Calculated properties

Task: estimate the DFT-HSE06 result for TlCs2As7 [P212121, No. 19].
Answer: calculated band gap 1.24 eV

Task: estimate the DFT-HSE06 result for Ga2ZnGeN4 [I-42m, No. 121].
Answer: calculated band gap 2.95 eV
Experiment gives Ga2ZnGeN4 (alloy, P63mc) a band gap of 3.02 eV.

Task: estimate the DFT-HSE06 result for inverse spinel magnesium indate [P4122, No. 91].
Answer: calculated band gap 3.05 eV

Q: What does DFT-r2SCAN give for Zr3CrSc3MgN8 [Pmmm, No. 47]?
A: The calculated band gap is 0.00 eV.

Task: estimate the DFT-HSE06 result for Bi2BeCs4 [R-3m, No. 166].
Answer: calculated band gap 1.26 eV

Task: estimate the r2SCAN+rVV10 result for SnSb2Te4 [R-3m] (remark: without spin-orbit coupling).
Answer: calculated band gap 0.26 eV

Q: What does optB88-vdW give for BiSrLi [Pnma, No. 62]?
A: The calculated band gap is 0.68 eV.

Q: What does DFT-PBEsol give for TcBe [Pmma]?
A: The calculated band gap is 0.00 eV.

Task: estimate the DFT-HSE06 result for SrGa2O4 (strontium gallate) [Pnma, No. 62].
Answer: calculated band gap 4.64 eV
Measurements on SrGa2O4 (phase not stated) find an optical gap of 4.7 eV (optical absorption).

Q: What does DFT-HSE06 give for SnLa2S5 [Pbam, No. 55]?
A: The calculated band gap is 0.58 eV.

Q: What does DFT-HSE06 give for Mg2Hf2Te4IBr3 [P-3m1] (remark: without spin-orbit coupling)?
A: The calculated band gap is 0.08 eV.

Q: What does DFT-HSE06 give for CuTlPSe3 [P21/c, No. 14]?
A: The calculated band gap is 2.02 eV.